| formula | space group | case | theory | remark | highest optical phonon frequency at Γ [1/cm] | experiment |
|---|---|---|---|---|---|---|
| cubic SnTiSrBaO6 | F-43m, #216 | - | DFT (PBEsol) | without LO-TO splitting | 779 | - |
| 2H-SiGe | - | (0001) biaxial strain, ε = +3.6% | MACE-MPA-0 (machine-learned potential) | without LO-TO splitting | 291 | Si0.5Ge0.5 (diamond-type random alloy, Fd-3m): highest zone-centre phonon = 490 cm⁻¹ (film, 300 K, Raman scattering) |
| rhombohedral Ge2ZrSnO6 | R3m, #160 | 9 GPa | DFT (PBEsol) | without LO-TO splitting | 850 | - |
| SiSn | P63mc | - | rev-vdW-DF2 | without LO-TO splitting | 335 | - |
| orthorhombic Ti2PbSrO6 | Amm2, #38 | - | SevenNet-l3i5+D3(BJ) (machine-learned potential) | without LO-TO splitting | 772 | - |
| cubic boron antimonide | - | - | PBE+D3(BJ) | without LO-TO splitting | 600 | - |
| tetragonal titanium dioxide (TiO2) | P42/nmc, #137 | lattice parameters set to ZrO2 values | PET-OMat-S (machine-learned potential) | without LO-TO splitting | 544 | unstrained TiO2 (rutile, P42/mnm): highest zone-centre phonon = 826 cm⁻¹ (single crystal, B2g mode) |
| hcp Sc | P63/mmc | - | MACE-MPA-0 (machine-learned potential) | without LO-TO splitting | 224 | highest zone-centre phonon = 230.5 cm⁻¹ (inelastic neutron scattering) |
| HgZn3S4 | P-4m2 | +2.4% biaxial strain in the (001) plane | Stillinger-Weber (force field) | without LO-TO splitting | 448 | - |
| L10 titanium aluminide | - | - | DFT (r2SCAN) | without LO-TO splitting | 316 | - |
| sphalerite-type cadmium telluride | - | (001) biaxial strain, ε = +0.75% | PET-OMAD-S (machine-learned potential) | without LO-TO splitting | 143 | unstrained CdTe (F-43m): highest zone-centre phonon = 141 cm⁻¹ (Raman scattering) |
| LiSbSe2 | - | sheet | MACE-MPA-0+D3(BJ) (machine-learned potential) | without LO-TO splitting | 256 | - |